Computed values

Q: What does r2SCAN+D3(BJ) give for GeSnS2Se2 [P3m1]?
A: The energy of formation is -0.35 eV/atom.

Task: estimate the DFT-PBEsol result for AuBSi [P63/mmc].
Answer: energy of formation 0.46 eV/atom

Q: What does DFT-PBEsol give for hexagonal niobium diboride (+1% uniaxial strain along [0001]) (remark: without LO-TO splitting)?
A: The top optical phonon is 822 cm-1.

Q: What does PET-OMat-S (machine-learned potential) give for Fe3NiB2 [Fmm2]?
A: The volume is 9.0 Å³/atom.

Q: What does DFT-PBEsol give for HfMnPb2Si2 [C2/m]?
A: The density of states within about 0.2 eV of the Fermi level is 0.622 states/eV per atom, the spin polarisation near the Fermi level is -30.27 % and the largest spin moment on one atom is 3.481 μB.

Q: What does SevenNet-l3i5 (machine-learned potential) give for ordered In0.625Sc0.375N [P222]?
A: The lowest optical phonon at the zone centre (negative if imaginary) is 90.17 cm⁻¹.

Q: What does MACE-MPA-0 (machine-learned potential) give for ordered Sn0.375Si0.125Ge0.5 [P-43m]?
A: The energy of formation is 0.06 eV/atom.

Task: estimate the PBE0 result for ilmenite-type manganese metastannate (+1.5% uniaxial strain along [1-100]).
Answer: net moment 0.00 μB/atom

Q: What does DFT-PBE give for Al2TaNbO8 [Cm] (-2% biaxial strain in the (010) plane)?
A: The longest distance from O to its first shell of neighbours is 2.152 Å and the strain normal to the (010) plane is 1.324 %.

Q: What does DFT-PBEsol give for WC-type VN [P-6m2] (+3% uniaxial strain along [1-100])?
A: The mean transverse strain is -0.545 %.

Task: estimate the DFT-PBEsol result for corundum-type indium sesquioxide [R-3c] (+3% uniaxial strain along [0001]) (remark: doubtful).
Answer: hole mass (harmonic mean over directions) 1.368 m_e

Task: estimate the DFT-PBEsol result for Mg4SSeTe2 [Pm].
Answer: density 3.373 g/cm³, mean distance to the nearest neighbour 2.565 Å, lattice constant a 7.014 Å, lattice constant b 4.332 Å, lattice constant c 7.509 Å and β of the conventional cell 90.01 °

Task: estimate the DFT (LDA) result for ordered CoGe0.25Si0.75 [R3] (+1.5% uniaxial strain along [0001]).
Answer: volume 10.8 Å³/atom

Task: estimate the GFN1-xTB (tight binding) result for WS2 [P63/mmc] (+1.2% biaxial strain in the (0001) plane) (remark: without LO-TO splitting).
Answer: top optical phonon 442 cm-1
In experiments on WS2 (P63/mmc), the highest zone-centre phonon is 438 cm⁻¹ (at 300 K, by infrared reflectance, on a pressed pellet).

Task: estimate the PBE0@PBE result for a freestanding sheet of NbOBrI (+0.75% biaxial strain in its plane).
Answer: electron affinity 3.87 eV

Q: What does PET-OMAD-S (machine-learned potential) give for Y6AlC2Pb [P4/mmm]?
A: The shear modulus (Hill average) is 68.01 GPa, the Young's modulus (Hill average) is 158.4 GPa, the elastic constant C11 is 181.3 GPa, the elastic constant C12 is 26.89 GPa, the elastic constant C13 is 27.81 GPa and the elastic constant C33 is 181.2 GPa.

Task: estimate the DFT-PBEsol result for Ba2NbSnO6 [P4/mmm].
Answer: volume 14.2 Å³/atom

Task: estimate the PET-OMAD-S (machine-learned potential) result for Nb4CNS2 [P-3m1] (+2.4% shear strain between [1-100] and [0001]).
Answer: energy relative to the unstrained cell 3.017 meV/atom and shear stress 2.949 GPa

Task: estimate the vdW-DF-C09 result for TiPtS4 [P2/m] (remark: doubtful: it includes the strain energy of another functional's geometry).
Answer: energy of formation -1.03 eV/atom

Q: What does PET-MAD-S 1.6 (machine-learned potential) give for LaCu2 [P6/mmm]?
A: The volume is 20.4 Å³/atom.
In the lab, it shows a volume of 20.76 Å³/atom (diffraction).

Task: estimate the DFT-PBEsol result for Sc2InAlN4 [P2/m].
Answer: mean electron mass 0.50 m_e

Q: What does DFT-PBEsol give for Li2NbBiO6 [R3]?
A: The elastic constant C33 is 103.1 GPa, the elastic constant C44 is 16.87 GPa, the Poisson's ratio (Hill average) is 0.319, the longitudinal speed of sound in a polycrystal is 4.327 km/s, the transverse speed of sound in a polycrystal is 2.230 km/s and the elastic Debye temperature is 326.6 K.

Q: What does DFT (LDA) give for Ti2NF2Br [Pmmm] (remark: doubtful: it includes the strain energy of another functional's geometry)?
A: The energy of formation is -2.45 eV/atom.

Task: estimate the DFT-PBE result for In2NTe [R-3m].
Answer: volume 21.0 Å³/atom

Task: estimate the DFT (LDA) result for ordered PbSe0.5Te0.5 [P4mm] (-0.5% uniaxial strain along [001]).
Answer: lowest optical phonon at the zone centre (negative if imaginary) -29.98 cm⁻¹

Task: estimate the DFT-PBE result for a freestanding sheet of Sb3InSe2Te4 (-0.75% uniaxial strain in its plane, at right angles to a shortest lattice vector) (remark: doubtful).
Answer: ionization energy 4.94 eV

Task: estimate the SCAN result for TaWCN [P-6] (remark: doubtful: it includes the strain energy of another functional's geometry).
Answer: energy of formation -0.44 eV/atom

Task: estimate the DFT-PBEsol result for Cd3Mg4S4Se3 [R3m] (+2.4% biaxial strain in the (11-20) plane) (remark: doubtful: the differences between the cells may be largely numerical noise or rounding).
Answer: mean electron mass 0.16 m_e

Task: estimate the PET-MAD-S 1.6 (machine-learned potential) result for NaGaF4 [R-3m].
Answer: lowest optical phonon at the zone centre (negative if imaginary) -110.7 cm⁻¹

Task: estimate the DFT-PBEsol result for FeNi2O4 [Fd-3m] (-1.5% biaxial strain in the (001) plane) (remark: doubtful).
Answer: volume 9.0 Å³/atom

Task: estimate the DFT-PBEsol result for TiSe [Pnma] (+0.8% uniaxial strain along [100]).
Answer: longest distance from Se to its first shell of neighbours 2.709 Å and mean transverse strain -0.328 %

Q: What does DFT-r2SCAN give for PbHg2STe2 [P3m1]?
A: The volume is 35.2 Å³/atom.